Task: estimate the r2SCAN result for Si13C (Imm2) (at 20 GPa).
Answer: lattice parameter a 3.535 Å, unit-cell parameter b 25.25 Å, c lattice constant 5.013 Å, density 2.800 g/cc, average distance from each atom to its closest neighbor 2.129 Å and shortest Si–X distance (X in the first shell) 1.855 Å

Task: estimate the HISS result for Zn4Au4ScYSr2 (C2/m, no. 12).
Answer: average volume per atom 22.7 Å³/atom

Q: What does MS-B86bl give for TeO2 (Ima2, no. 46)?
A: The calculated minimum vertical band gap is 3.059 eV.
In the lab, TeO2 (alpha-TeO2 (paratellurite), P41212) shows a smallest direct gap of 3.79 eV (powder, diffuse reflectance spectroscopy).

Task: estimate the GW (G0W0 from r2SCAN) result for ordered Al0.25Ga0.75SBr (Cm, no. 8) (at the lattice parameters of AlGa3S4I4).
Answer: calculated bandgap energy 4.74 eV

Q: What does rSCAN give for In4PAs3 (Amm2)?
A: The average volume per atom is 27.6 Å³/atom.

Q: What does PET-OMat-S (machine-learned potential) give for Ga3AgSr (I4mm, no. 107)?
A: The bulk elastic modulus is 49 GPa.

Task: estimate the r2SCAN result for CaPO3 (R-3, no. 148).
Answer: density 3.853 g/cc, average distance from each atom to its closest neighbor 1.886 Å, lattice parameter a 5.294 Å, c lattice constant 12.68 Å and mean bond length between the P site and its 6 nearest neighbours 1.882 Å

Q: What does PBEsol give for WHfO5 (C2/m, no. 12) (uniaxial strain ∥ [001]: +0.5%) (remark: doubtful)?
A: The electron band mass is 1.33 m_0.

Q: What does PBEsol give for SnAlNb6C2 (Fm-3m, no. 225)?
A: The formation enthalpy is -0.22 eV per atom.

Q: What does MACE-MPA-0+D3(BJ) (machine-learned potential) give for WAlInO6 (P-31c, no. 163)?
A: The average volume per atom is 11.2 Å³/atom.

Task: estimate the HSE06+D3(BJ) result for Pt3TeS3Se2 (P3m1, no. 156) (-3% (0001) biaxial strain, out-of-plane dimension fixed).
Answer: density of states within about 0.2 eV of the Fermi energy 0.067 states/eV per atom

Task: estimate the PBEsol result for Cs2CaSnO4 (P1).
Answer: electron band mass 0.35 m_0

Task: estimate the PBEsol result for LaRbSe2 (R-3m, no. 166).
Answer: θ_D^el 209.5 K

Task: estimate the r2SCAN result for Sn2Ni2Au7Sb (P-3m1, no. 164) (pressure: 12 GPa).
Answer: lattice parameter a 4.438 Å, c lattice constant 11.70 Å, density 15.43 g/cc, average distance from each atom to its closest neighbor 2.721 Å and mean distance between the Au site and its first-shell neighbors 2.962 Å

Task: estimate the PET-OMAD-S (machine-learned potential) result for Zn8Mg (I4/mmm, no. 139).
Answer: formation enthalpy -0.02 eV per atom

Q: What does PBEsol give for CaZn2O3 (P3m1) (at 3 GPa)?
A: The lowest zone-center optical phonon frequency (negative if imaginary) is 45.24 cm⁻¹.

Task: estimate the r2SCAN+D3(BJ) result for C20H14N2S6 (P2_1/c, no. 14).
Answer: calculated bandgap energy 0.99 eV

Task: estimate the GFN1-xTB (tight binding) result for Ga5NPAs3 (Cm, no. 8) (pressure: 8 GPa).
Answer: average volume per atom 19.0 Å³/atom

Q: What does HSE06 give for Tl2SnF2Cl4 (C2/m) (+2% biaxial strain in the (001) plane)?
A: The calculated bandgap energy is 4.01 eV.

Q: What does SevenNet-0 (machine-learned potential) give for K2SBr3F3 (Fmm2) (remark: doubtful: it relaxed to a cell whose proportions differ from the given one's by over 8%)?
A: The lowest zone-center optical phonon frequency (negative if imaginary) is -59.16 cm⁻¹.

Task: estimate the GFN1-xTB (tight binding) result for ordered NbWS3.5Se0.5 (P3m1, no. 156) (remark: doubtful: it relaxed to a cell whose proportions differ from the given one's by over 8%).
Answer: average volume per atom 16.8 Å³/atom

Task: estimate the WC result for Ni3CoSrO8 (R-3m, no. 166).
Answer: density of states within about 0.4 eV of the Fermi energy 0.569 states/eV per atom, electron spin polarization in an energy window around E_F 38.56 % and max. atomic spin moment m_s 0.247 Bohr magnetons

Task: estimate the PBEsol result for ZrTiO4 (P-421m) (+2% uniaxial strain along [001]).
Answer: hole effective mass (harmonic mean over directions) 2.120 m_0, E_strained − E_unstrained 5.023 meV atom⁻¹ and uniaxial normal stress (compression negative) 7.086 GPa

Q: What does PBEsol give for Ni3CoTi4 (P-1, no. 2) (P-1-ordered, unlike-pair fraction 50%)?
A: The polycrystalline P-wave velocity is 5.620 km s⁻¹, the transverse sound velocity v_t of the polycrystalline aggregate is 2.377 km s⁻¹ and the θ_D^el is 339.2 K.